DFT results

We ran r²SCAN on Cu6Zn6In in Immm and found that its mean atomic volume is 14 Å3/atom.
When C9H5ClN2OS (P-1) is measured, the volume is 12.66 Å³/atom (diffraction). When C9H5ClN2OS in P-1 is calculated with r²SCAN+rVV10, the mean atomic volume is 12 Å3/atom.
When Na2Mg(SO3)2·2H2O in P-1 is calculated with r²SCAN+rVV10, the mean atomic volume is 11 Å3/atom.
We ran r²SCAN+U on YbFeO4 in I41/amd and found that its mean atomic volume is 13 Å3/atom.
When Ca2Pt3GaAl4 in P-4m2 is calculated with r²SCAN, the mean atomic volume is 19 Å3/atom.
When BaTe2 (barium ditelluride) in C2/m is calculated with r²SCAN+rVV10, the mean atomic volume is 39 Å3/atom.
When Sn5SbSe4 in I4/m is calculated with r²SCAN+rVV10, the mean atomic volume is 27 Å3/atom.
When Fe3Pt4Cu in P4/mmm is calculated with r²SCAN, the mean atomic volume is 14 Å3/atom.
We ran r²SCAN on HoRuGe in Pnma and found that its mean atomic volume is 18 Å3/atom.
When CuMnHfSe4 in Imma is calculated with r²SCAN, the mean atomic volume is 22 Å3/atom.
When Tm2Pt in Pnma is calculated with r²SCAN, the mean atomic volume is 24 Å3/atom.
We ran r²SCAN on Zr3AuZn8 in R3m and found that its mean atomic volume is 16 Å3/atom.
When manganoquadratite (AgMnAsS3) is calculated with r²SCAN, the mean atomic volume is 20 Å3/atom.
We ran r²SCAN on NdBe13 in Fm-3c and found that its mean atomic volume is 10 Å3/atom.
We ran r²SCAN on Ba3Sr4Au2 in C2/m and found that its mean atomic volume is 52 Å3/atom.
When Ti3Mn2Al in P4/mmm is calculated with r²SCAN, the mean atomic volume is 14 Å3/atom.